Computed values

monoclinic BrI2Lu (P2_1/m, No. 11) (-0.75% biaxial strain in the (010) plane) was studied in rVV10, where its atomic volume equals 35.8 Å³/atom. Within GGA-PBEsol, tetragonal CoGe2IrLu (I-4m2, No. 119) (+0.75% biaxial strain in the (001) plane) is found to have an atomic volume of 16.1 Å³/atom. trigonal H2O6P2Zr (P-3m1, No. 164) was studied in rVV10, where its atomic volume equals 12.8 Å³/atom. In experiments on it, the volume is 12.89 Å³/atom (diffraction). Within r²SCAN, monoclinic Au2O3SY2 (Pm, No. 6) is found to have an atomic volume of 18.2 Å³/atom. Within PET-OMAD-S (machine-learned potential), La4Hg3Ga (R-3m) is found to have an atomic volume of 27.5 Å³/atom. trigonal Ga3InNSb3 (P3m1, No. 156) was studied in r²SCAN, where its atomic volume equals 25.9 Å³/atom. Within HSE, orthorhombic O4PbZn2 (Cmmm, No. 65) is found to have an atomic volume of 12.6 Å³/atom. Within r²SCAN, cubic AlFeNiTa (F-43m, No. 216) is found to have an atomic volume of 13.2 Å³/atom. Within PET-MAD-S 1.6+D3(BJ) (machine-learned potential), monoclinic HfS5SeSn2 (Cm, No. 8) (-1.5% uniaxial strain along [001]) is found to have an atomic volume of 23.2 Å³/atom. orthorhombic Au2CsO4Rb (Amm2, No. 38) was studied in r²SCAN, where its atomic volume equals 23.3 Å³/atom. Li2BaTiO4 (I-42m) was studied in HSE, where its atomic volume equals 13.2 Å³/atom. monoclinic magnesium metagermanate (MgGeO3) (P2_1/m, No. 11) (+1.2% biaxial strain in the (001) plane) was studied in HSE06+D3, where its atomic volume equals 12.3 Å³/atom. Measurements on unstrained MgGeO3 (C2/c) find a volume of 10.88 Å³/atom (293 K, diffraction). Within GFN1-xTB (tight binding), trigonal Ge2Si3Sn3 (P3m1, No. 156) (at 1 GPa) is found to have an atomic volume of 25.9 Å³/atom. monoclinic Bi2OSe2 (C2/m, No. 12) was studied in HSE06+D3(BJ), where its atomic volume equals 23.6 Å³/atom. Within r²SCAN, tetragonal GeLaPRu2 (I4mm, No. 107) (+1% biaxial strain in the (001) plane) is found to have an atomic volume of 18.1 Å³/atom. rhombohedral Al4HgSSb4 (R3m, No. 160) was studied in HSE, where its atomic volume equals 28.7 Å³/atom. orthorhombic Cr3MnW2 (Amm2, No. 38) was studied in MS1, where its atomic volume equals 12.7 Å³/atom. Ag3Co3Se5S (Cm) was studied in GGA-PBEsol, where its atomic volume equals 18.8 Å³/atom. Within LDA, hexagonal AgCsTe (P-6m2, No. 187) is found to have an atomic volume of 34.2 Å³/atom. LiNbOsPb (F-43m) was studied in mBEEF, where its atomic volume equals 16.0 Å³/atom. Within GGA-PBEsol, tetragonal MoPt3 (I4/mmm, No. 139) is found to have an atomic volume of 14.9 Å³/atom. trigonal S2SeTeTi2 (P3m1, No. 156) was studied in r²SCAN+rVV10, where its atomic volume equals 21.8 Å³/atom. Ta2NbRh9 (P-3m1) was studied in GGA-PBEsol, where its atomic volume equals 14.2 Å³/atom. Within GGA-PBEsol, monoclinic N4RuSr4 (C2/c, No. 15) is found to have an atomic volume of 18.1 Å³/atom.